Computed values

[HSE06] LuAsO3 (R3m, rhombohedral): mass density = 5.929 g/cm^3, average nearest-neighbor distance = 1.863 Å, a = 5.974 Å, c = 8.097 Å, ⟨dNN⟩ (As site, 6-fold coordination) = 2.516 Å
[rVV10] LaCoAuGa2 (P4/nmm, tetragonal): DOS near EF (about ±0.2 eV) = 0.872 states/eV per atom
[rSCAN] Ag3C (P6322, hexagonal): E_f = 0.99 eV atom⁻¹
[PBEsol] Mg5RhZn (P4/mmm, tetragonal): bulk modulus = 55 GPa
[vdW-DF2] NaLiV2Se3S (C2/m, monoclinic): theoretical band gap = 0.29 eV
[vdW-DF-C09] Rb2CuBr7 (I4/mmm) (remark: doubtful: the gap is so narrow that the bands may be inverted): reciprocal of the direction-averaged inverse hole effective mass = 3.954 m0
[rev-vdW-DF2] Ge2TeSe6 (C2/m, monoclinic), +1.6% equibiaxial strain in (010), other strain components zero: DOS near EF (about ±0.2 eV) = 0.225 states/eV per atom, strain energy per atom = 2.538 meV per atom, mean biaxial stress (tension positive) = 1.089 GPa
[PBEsol] Hg4ZnSe2Te3 (R3m, rhombohedral), +4.5% shear deformation between [0001] and [1-100]: strain energy per atom = 2.622 meV per atom, σ_shear = 0.601 GPa
[TPSS] MnIr8 (I4/mmm, tetragonal): net magnetic moment μ = 0.15 μB/atom
[r2SCAN] ScZr5Co6 (Immm, orthorhombic), in the ferromagnetic phase: DOS near EF (about ±0.4 eV) = 0.502 states/eV per atom, spin polarization ratio near the Fermi energy = 56.43 %, largest atomic spin magnetic moment = 1.349 μB
[PBEsol] AlH3 (R-3c), at 15 GPa: atomic volume = 6.3 A^3/atom; vs lab value: AlH3 (Pnnm) at ambient pressure: volume = 9.52 Å³/atom (293 K, diffraction)
[r2SCAN] RuRhFe2P4 (Pm): largest atomic spin magnetic moment = 0.790 μB
[HSE06] ErCoC (P42/mmc, tetragonal), uniaxially strained by +0.8% along [100]: net magnetic moment μ = 1.57 μB/atom
[MACE-MPA-0 (machine-learned potential)] B19 TiPt (Pmma, orthorhombic), uniaxially strained by +1.5% along [010]: atomic volume = 15.7 A^3/atom; vs lab value: unstrained TiPt (Pm-3m): volume = 16.26 Å³/atom (diffraction)
[PBEsol] NdPt2SiGe (I4mm, tetragonal) (remark: doubtful: the average over energy may be far from the value at the Fermi level itself, and can even change the other way): DOS near EF (about ±0.2 eV) = 1.573 states/eV per atom
[PET-OMat-S (machine-learned potential)] Cr2Fe5Ni (I4/mmm, tetragonal): elastic constant C44 = 142.9 GPa, ν_VRH = 0.173, aggregate compressional wave velocity VP = 5.281 km/s, polycrystalline transverse sound velocity = 3.321 km/s, Debye characteristic temperature from elastic data = 487.4 K
[PBEsol+DMFT] LaYCo (Immm, orthorhombic): theoretical band gap = 0.00 eV
[PET-OMat-S (machine-learned potential)] CeSb5 (C2/m): E_f = -0.27 eV atom⁻¹
[HSE06] VWMoPd (I4mm): theoretical band gap = 0.00 eV
[HSE06] Sc2InAgSe4 (P2/m, monoclinic) (remark: doubtful: it includes the strain energy of another functional's geometry): E_f = -1.27 eV atom⁻¹
[PBEsol] Zr3Pd4In2 (P-3m1, trigonal), under an applied pressure of 3 GPa: DOS near EF (about ±0.2 eV) = 0.533 states/eV per atom
[r2SCAN] HfZrTi2Pd4Cu4Ga4 (I-42m, tetragonal), under an applied pressure of 5 GPa: DOS near EF (about ±0.4 eV) = 0.393 states/eV per atom
[HSE06] ScZnAlSn (Pmmm, orthorhombic): DOS near EF (about ±0.2 eV) = 0.384 states/eV per atom, ⟨vF⟩ = 6.204 10⁵ m/s, G_Hill = 41.98 GPa, polycrystalline Young's modulus (Hill) = 106.4 GPa, ν_VRH = 0.267, aggregate compressional wave velocity VP = 4.842 km/s
[PBEsol] Ta2IrAl5 (C2/m), +2.4% uniaxial strain along [010]: DOS near EF (about ±0.2 eV) = 0.547 states/eV per atom, strain energy per atom = 5.712 meV per atom, σ_uniaxial (tensile > 0) = 4.712 GPa